Calculated properties

tetragonal Ti2TaZn3 (P4/mmm) by r2SCAN meta-GGA → volume 15.5 Å³ per atom
tetragonal gallium tantalate (GaTaO4) (I4_1md) by r2SCAN meta-GGA → volume 10.8 Å³ per atom
monoclinic AmMoN3 (C2/c) by r2SCAN meta-GGA → volume 15.2 Å³ per atom
orthorhombic WRh6Zn5 (Cmmm) by r2SCAN meta-GGA → volume 13.6 Å³ per atom
K4In2Si8O21 (P21/c) by r2SCAN meta-GGA → volume 14.6 Å³ per atom; vs experiment: volume = 14.46 Å³/atom (296 K, diffraction)
C11H9ClO4 (P21) by r2SCAN+rVV10 → volume 9.4 Å³ per atom
MnOF (C2) by r2SCAN+U → volume 10.8 Å³ per atom
tetragonal NpOSe (P4/nmm) by r2SCAN meta-GGA → volume 17.7 Å³ per atom; vs experiment: volume = 17.31 Å³/atom (100 K, diffraction)
monoclinic La6PtS5 (C2/m) by r2SCAN+rVV10 → volume 25.7 Å³ per atom
Mg17Zn11Si (Cm) by r2SCAN meta-GGA → volume 18.1 Å³ per atom
tetragonal Mg2ZnWN4 (I-42m) by r2SCAN meta-GGA → volume 12.6 Å³ per atom
orthorhombic TiTaW14 (Cmmm) by r2SCAN meta-GGA → volume 16.0 Å³ per atom
tetragonal TaRhAu2 (I-4m2) by r2SCAN meta-GGA → volume 16.1 Å³ per atom
orthorhombic Ag5Ga2Sn (Immm) by r2SCAN meta-GGA → volume 18.3 Å³ per atom
CrRh2Ir (Ama2) by r2SCAN meta-GGA → volume 13.6 Å³ per atom
Sc2V3Si4 (P41212) by r2SCAN meta-GGA → volume 14.8 Å³ per atom